{"compound": "PtPdNi2Si4", "space_group": "No. 6", "method": "PBE", "electronic density of states near the Fermi level (within about 0.2 eV) [states/eV per atom]": 0.286}
{"compound": "rutile HfO2", "method": "PBEsol", "density [g/cm3]": 9.397, "mean nearest-neighbour distance [angstrom]": 2.079, "unit-cell parameter a [angstrom]": 4.818, "unit-cell parameter c [angstrom]": 3.204, "⟨dNN⟩ (Hf site, 6-fold coordination) [angstrom]": 2.080, "experiment": "HfO2 (phase not stated): density 10.1 g/cm³"}
{"compound": "SiGe", "space_group": "Pmm2", "system": "+2.4% biaxial strain in the (001) plane", "method": "GFN1-xTB (tight binding)", "E_strain [meV/atom]": 9.010, "average in-plane stress (tensile positive) [GPa]": 2.516}
{"compound": "HgSO4", "space_group": "No. 216", "system": "P = 2 GPa", "method": "PBE+SOC", "average electron effective mass [m_e]": 0.49}
{"compound": "MnPtAs", "space_group": "F-43m", "method": "PBE", "cell volume per atom [Å³/atom]": 18}
{"compound": "Sn2PtS5Se", "space_group": "No. 8", "system": "+2% isotropic strain within the (100) plane", "method": "HSE06@PBE", "calculated smallest direct gap [eV]": 1.667}
{"compound": "TiAl2", "space_group": "Cmmm", "system": "-1% uniaxial strain along [010]", "method": "EAM (force field)", "E_strain [meV/atom]": 0.580, "uniaxial tensile stress (negative in compression) [GPa]": -1.115}
{"compound": "Sn4GeSe10", "space_group": "No. 164", "method": "MACE-MPA-0+D3(BJ) (machine-learned potential)", "formation energy from the elements [eV atom⁻¹]": -0.4}
{"compound": "baddeleyite-type TiO2", "space_group": "P21/c", "method": "PBEsol", "remark": "without LO-TO splitting", "highest Γ-point phonon frequency [cm^-1]": 778, "experiment": "TiO2 (rutile, P42/mnm): highest zone-centre phonon 826 cm⁻¹ (Raman)"}
{"compound": "CuInS2", "space_group": "R3m", "method": "MS2", "calculated energy band gap [eV]": 0.2, "experiment": "CuInS2 (tetragonal, I-42d): band gap 1.5 eV (direct)"}
{"compound": "In2B3P5", "space_group": "Fmm2", "system": "at 0.5 GPa", "method": "rev-vdW-DF2", "unit-cell parameter a [angstrom]": 6.687, "lattice parameter b [angstrom]": 17.96, "unit-cell parameter c [angstrom]": 6.272, "density [g/cm3]": 3.677, "mean nearest-neighbour distance [angstrom]": 1.982, "average distance from the P site to its first coordination shell [angstrom]": 1.900}
{"compound": "Al4PAs2Sb", "space_group": "No. 25", "method": "PBE", "lowest zone-center optical phonon frequency (negative if imaginary) [cm^-1]": 69.35}